α-GaPO4, +1.5% biaxial strain parallel to (0001) / HSE06@PBE / computed smallest valence-to-conduction band gap at the same k-point 6.388 eV [observed: unstrained GaPO4 (P3121): band gap 7.1 eV]
BP (P63/mmc) / r2SCAN+rVV10 / ρ 2.149 g/cc / mean nearest-neighbour (NN) spacing 1.847 Å / lattice parameter a 3.199 Å / c 7.284 Å / mean P-site bond distance (CN = 3) 1.847 Å [observed: BP (cubic, F-43m): density 2.9 g/cm³ (298 K)]
CrPI (P-6m2) / rev-vdW-DF2 / magnetic moment 0.81 μB per atom
Zr2HfGeO8 (Amm2) / DFT (PBEsol) / volume per atom 10.8 A^3/atom
AgNaI2O6 (Pc) / DFT (PBEsol) (remark: doubtful) / hole effective mass (harmonic mean over directions) 4.509 m₀
NbTaK2O6 (C2) / r2SCAN+rVV10 (remark: doubtful) / CBM effective mass 2.43 m₀
LuGdTe2 (R-3m) / DFT (PBEsol) / mean magnitude of the group velocity on the Fermi surface 3.204 10⁵ m/s / max. atomic spin moment m_s 6.675 μ_B
Pb2CO3Br2 (P4/mbm), at 5 GPa / r2SCAN meta-GGA / CBM effective mass 0.52 m₀
tetragonal GeO2, +2% axial strain in the [001] direction / PET-OMat-S+D3(BJ) (machine-learned potential) / frequency of the lowest Γ-point optical mode (negative values denote imaginary frequencies) 141.1 1/cm
Sn2Mn5ScC2 (I4/mmm) / PW91 / density of states within about 0.2 eV of the Fermi energy 0.771 states/eV per atom / near-E_F spin polarization -34.58 % / max. atomic spin moment m_s 3.234 μ_B
Zn4HgTe5 (I-4) / r2SCAN meta-GGA / hole effective mass (harmonic mean over directions) 0.193 m₀
BiY3O4Se2 (Amm2), -1% biaxial strain parallel to (010) / revPBE / CBM effective mass 0.90 m₀
Ta2ScLuO8 (P2) / r2SCAN meta-GGA / CBM effective mass 1.79 m₀
Sr2H3I (P-3m1), -2% axial strain in the [1-100] direction / DFT (PBE) / lattice parameter a 4.194 Å / c 7.741 Å / ρ 4.239 g/cc / mean nearest-neighbour (NN) spacing 2.648 Å / shortest Sr nearest-neighbour distance 2.440 Å / longest Sr bond length in the first coordination shell 2.476 Å [observed: unstrained Sr2H3I (P-3m1): a = 4.26, c = 7.749 Å]
Ag3ScC (Pm-3m) / DFT (PBEsol) / density of states within about 0.2 eV of the Fermi energy 0.830 states/eV per atom
PdAuSn8 (C222), +1.5% biaxial strain in the (100) plane / r2SCAN meta-GGA / longest Pd bond length in the first coordination shell 2.842 Å / ε_zz (z normal to the (100) plane) -1.352 %